Simulation summary

We ran PBE on Ga5AlN6 (space group P3m1) ((10-10)-plane biaxial strain: -2.4%) and found that its c lattice constant is 15.26 Å, its mass per unit volume is 5.683 g/cm^3, its mean nearest-neighbour distance is 1.927 Å, its shortest N–X distance (X in the first shell) is 1.879 Å, its longest N–neighbour distance in the first coordination sphere is 1.952 Å and its strain along the (10-10) plane normal is 1.525 %.

We ran PBE on alpha-chromium and found that its D(E) averaged from about 0.2 eV below to about 0.2 eV above EF is 0.705 states/eV per atom, its mean magnitude of the group velocity on the Fermi surface is 5.186 10⁵ m/s, its arithmetic mean of the Voigt and Reuss shear moduli is 126.6 GPa, its VRH-averaged elastic modulus E is 326.6 GPa, its elastic constant C11 is 491.2 GPa and its elastic constant C12 is 144.2 GPa. Experimentally, it has a shear modulus of 115 GPa (293 K, isotropic aggregate), a Young's modulus of 279 GPa (293 K), a C11 of 339.8 GPa (bcc, 298 K) and a C12 of 67.8 GPa (single crystal, 300 K).

We ran PBE on Cu2NF (space group P-4m2) (+1.2% [110] uniaxial strain) and found that its average transverse strain is -0.513 %.

We ran PBE on an atomically thin sheet of Sn3GeS4 (remark: doubtful) and found that its electron affinity is 3.4 eV.

We ran revTPSS on RuPd2Co3Si3 (space group Amm2) (remark: doubtful: it includes the strain energy of another functional's geometry) and found that its formation enthalpy is -0.5 eV per atom.

When C15 Ni2Y is calculated with LDA, the formation enthalpy is -0.5 eV per atom.

We ran r2SCAN on NaAuRe2O8 (space group I-4) and found that its average volume per atom is 14 Å3/atom.

We ran MACE-MPA-0 (machine-learned potential) on Cr3Mn3Bi2 (space group P-6m2) and found that its average volume per atom is 17 Å3/atom.

When Fe3Rh3AsP2 (space group Pm) (+2.25% strain along [010], no Poisson relaxation) is calculated with PBE, the mean nearest-neighbour distance is 2.348 Å, the shortest As–X distance (X in the first shell) is 2.324 Å and the longest As–neighbour distance in the first coordination sphere is 2.590 Å.

When ZnY (space group Pm-3m) (keeping the MgY lattice) is calculated with WC, the D(E) averaged from about 0.2 eV below to about 0.2 eV above EF is 1.126 states/eV per atom and the mean magnitude of the group velocity on the Fermi surface is 3.316 10⁵ m/s.

When yttrium tantalate (YTaO4) (space group P2_1) (under biaxial strain of +2.4% in the (001) plane, other dimensions fixed) is calculated with PBE, the average of the two in-plane principal stresses (tension taken as positive) is 8.672 GPa.

When magnesium silicon arsenide (MgSiAs2) (space group Pna2_1) is calculated with TPSS, the average volume per atom is 24 Å3/atom.

When In3GaO6 (space group R3) (+2.4% uniaxial strain along [0001]) is calculated with PBE, the unit cell dimension a is 5.411 Å, the c lattice constant is 14.75 Å, the mass per unit volume is 6.794 g/cm^3, the mean nearest-neighbour distance is 2.080 Å, the shortest O–X distance (X in the first shell) is 1.998 Å and the longest O–neighbour distance in the first coordination sphere is 2.319 Å.

We ran PBEsol on Co4Ag (space group C2) (+2.25% [100]/[010] shear strain) and found that its D(E) averaged from about 0.2 eV below to about 0.2 eV above EF is 1.019 states/eV per atom, its spin polarization P close to the Fermi level is -68.53 %, its largest local magnetic moment (spin contribution) is 1.683 μB, its strain energy per atom is 1.259 meV per atom and its shear stress τ is 1.500 GPa.

When NiAgCu2In2 (space group P-6m2) is calculated with SevenNet-0 (machine-learned potential), the formation enthalpy is 0.1 eV per atom.

We ran r2SCAN on LiLa2FeO6 (space group R-3) ((0001)-plane biaxial strain: -1.2%) and found that its strain along the (0001) plane normal is 0.793 %.

When TiW3CN3 (space group P3m1) is calculated with LAK, the total magnetic moment per atom is 0.1 Bohr magnetons per atom.

When PbSi2Ge3 (space group P3m1) (+2.25% biaxial strain in the (0001) plane) is calculated with PBE, the average volume per atom is 26 Å3/atom.

When Sr2ZrRuO6 (space group I4/m) ((100)-plane biaxial strain: -2.4%) is calculated with PBE, the total magnetic moment per atom is 0.2 Bohr magnetons per atom.

We ran PBE+D3(BJ) on W4S5Se3 (space group Pm) (Pm ordering, 45% unlike pairs) and found that its average volume per atom is 18 Å3/atom.

We ran SCAN on NbMo3N4 (space group P-3m1) and found that its D(E) averaged from about 0.4 eV below to about 0.4 eV above EF is 0.435 states/eV per atom.

We ran PBE on Al5P2As3 (space group R3m) (+1% biaxial strain in the (0001) plane, other dimensions held) and found that its hole effective mass (harmonic mean over directions) is 0.272 m₀, its strain energy per atom is 2.348 meV per atom and its average of the two in-plane principal stresses (tension taken as positive) is 1.722 GPa.

We ran PBE on lithium fluoride (LiF) (space group Fm-3m) ((001)-plane biaxial strain: -0.5%) and found that its lowest zone-centre optic mode frequency (negative when imaginary) is 257.8 1/cm, its mean high-frequency relative permittivity is 2.046, its direction-averaged n(0) is 1.430 and its optical birefringence (extraordinary minus ordinary) is 0.004. As measured, unstrained LiF (Fm-3m) has a refractive index of 1.38 (at 2000 nm, 298 K). As measured, unstrained LiF (cubic, Fm-3m) has an electronic permittivity of 1.9.

We ran HSE06 on In2GaAlO6 (space group P-6m2) and found that its computed minimum direct band gap is 3.530 eV.